compound, symmetry, case, method, B0 [GPa], experiment
HgCd4S5, I-4m2, -, r2SCAN meta-GGA, 60, -
AgCd2BS4, Pmn21, -, r2SCAN meta-GGA, 70, -
Pr3Nb2N6, I4/mmm, -, r2SCAN meta-GGA, 171, -
Cu2SnSe2S, Cc, -, r2SCAN meta-GGA, 66, -
LiMgAg4, C2/m, -, r2SCAN meta-GGA, 69, -
Cu3Zn4Ga, P-6m2, -, r2SCAN meta-GGA, 120, -
Bi3V16O32, P1, -, r²SCAN+U, 151, -
Hf6CoGa2, P-62m, -, r2SCAN meta-GGA, 127, -
Sc5Sn3, P63/mcm, -, r2SCAN meta-GGA, 77, -
Ge4SiTe6, Cc, -, r²SCAN+rVV10, 18, -
Ce6ScO12, R-3, -, r2SCAN meta-GGA, 155, -
Ga8GeO14, Pmc21, -, r2SCAN meta-GGA, 114, -
Ag2InF6, P321, -, r2SCAN meta-GGA, 55, -
BaSi2B2O8, Pnma, -, r2SCAN meta-GGA, 76, -
LT-TiPtGe, -, -, r2SCAN meta-GGA, 167, -
Li2BiCo3O8, P4332, without spin polarization, r²SCAN+U, 142, -
tetragonal tin monophosphide, -, -, r²SCAN+rVV10, 69, -
ZnCo2S4, Fd-3m, -, r²SCAN+rVV10, 121, -
Nb5Ga3, I4/mcm, -, DFT (PBEsol), 180, -
TbNiGa, Pnma, -, r2SCAN meta-GGA, 98, -
Zr2SnC MAX phase, P63/mmc, -, r2SCAN meta-GGA, 137, -
Ru2Ir, Cmcm, -, r2SCAN meta-GGA, 355, "Ru2Ir (alloy, P63/mmc): bulk modulus 316 GPa (X-ray diffraction in a diamond anvil cell)"
Ba8Bi4O3, I4/mmm, -, r²SCAN+rVV10, 34, -
BaAg2F4, I41/a, -, r2SCAN meta-GGA, 41, -